Computed values

We ran BLYP on CmNi2 [Fd-3m, no. 227] and found that its theoretical band gap is 0.00 eV.

We ran HISS on Fe1 Ir2 [P-3m1, no. 164] and found that its theoretical band gap is 0.00 eV.

We ran DD-RSH-CAM on SrMgO4 [C2] and found that its theoretical band gap is 7.40 eV.

We ran DSH on Cl1 F4 N1 O1 [I4cm, no. 108] (pressure: 4.5 GPa) and found that its theoretical band gap is 6.51 eV.

When Mg1 O8 Zn7 [P3m1, no. 156] is calculated with mTASK, the theoretical band gap is 2.52 eV.

When SrLa2Hg3 [P4/mmm] (+3% shear strain between [100] and [001]) is calculated with r²SCAN, the theoretical band gap is 0.00 eV.

We ran DSH on Al2 In1 N4 Sc1 [P-4m2, no. 115] (+2.4% biaxial strain parallel to (100)) and found that its theoretical band gap is 3.03 eV.

As measured, Al2 Ca1 S4 (Fddd) has an optical gap of 4.83 eV (at 13 K, by optical absorption, on a single crystal). When Al2 Ca1 S4 [R-3m, no. 166] (+1.5% shear, axes [1-100] and [0001]) is calculated with HSE06+D3, the theoretical band gap is 2.78 eV.

Experimentally, Li3 O4 V1 (Pmn21) has an optical gap of 3.87 eV (single crystal, UV-visible transmission edge). When Li3 O4 V1 [I-42m, no. 121] is calculated with DSH, the theoretical band gap is 8.03 eV.

We ran HSE06 on SrAg2S2 [I41/amd] (-2% uniaxial strain along [110]) and found that its theoretical band gap is 2.95 eV.

We ran SOGGA11-X on tetragonal ZrOS [P4/nmm] and found that its theoretical band gap is 3.41 eV.

When Na1 Sc1 Se2 [P-3m1, no. 164] is calculated with HSE06, the theoretical band gap is 2.23 eV.

We ran HSE03 on Ga1 Se2 Y3 [Immm, no. 71] and found that its theoretical band gap is 0.00 eV.

We ran WC on As5 Ga2 In3 [I-4m2, no. 119] (with the lattice vectors of In3Ga2P5) and found that its theoretical band gap is 0.49 eV.

We ran HSE06 on Au1 Mg1 Pt1 Sc1 [F-43m, no. 216] (with the lattice vectors of MgScPtCu) and found that its theoretical band gap is 0.00 eV.

When Ag1 Ni2 Pd1 Sn2 [Cmmm, no. 65] is calculated with HSE03, the theoretical band gap is 0.00 eV.

When Hf2VC2 [R-3m] is calculated with LDA, the theoretical band gap is 0.00 eV.

When Ge3 Si6 Sn1 [I-4m2, no. 119] is calculated with HSE06, the theoretical band gap is 0.83 eV.

We ran DD-r2SCANH on Ge1 Hf2 O8 Zr1 [I-4, no. 82] and found that its theoretical band gap is 6.81 eV.

When RbCdP [P-6m2] is calculated with HSE06, the theoretical band gap is 0.86 eV.

We ran r²SCAN on Sc1 Zr2 [I4/mmm, no. 139] and found that its theoretical band gap is 0.00 eV.

When Cd1 Na1 Sb1 [P63/mmc, no. 194] is calculated with SCAN (remark: doubtful: the gap is so narrow that the bands may be crossed or inverted), the theoretical band gap is 0.02 eV.

When Hg1 Mg4 O5 [C2/m, no. 12] is calculated with HSE06, the theoretical band gap is 2.83 eV.

When Zn2Si [P-3m1] is calculated with HSE06, the theoretical band gap is 0.00 eV.

We ran LDA+U on Ge2 Hf1 O8 Ti1 [I-4, no. 82] (pressure: 8 GPa) and found that its theoretical band gap is 3.03 eV.

When Nb3Mo2 [I4/mmm] is calculated with HSE12+SOC, the theoretical band gap is 0.00 eV.

When B3 N4 Sb1 [P-4m2, no. 115] is calculated with PBEsol, the theoretical band gap is 0.00 eV.

We ran r²SCAN on CsNa2RhCl6 [R-3] (at 8 GPa) and found that its theoretical band gap is 2.27 eV.

When Cu1 Li1 Pd6 Pt4 [I4/mmm, no. 139] is calculated with HSE06, the theoretical band gap is 0.00 eV.

When Cl6 Fr2 In1 Tl1 [Fm-3m, no. 225] is calculated with r²SCAN, the theoretical band gap is 2.97 eV.

When La1 Pd5 Sn2 [I4/mmm, no. 139] is calculated with LAK, the theoretical band gap is 0.00 eV.

We ran HSE06 on N2 Sc1 Y1 [Pmmn, no. 59] and found that its theoretical band gap is 0.96 eV.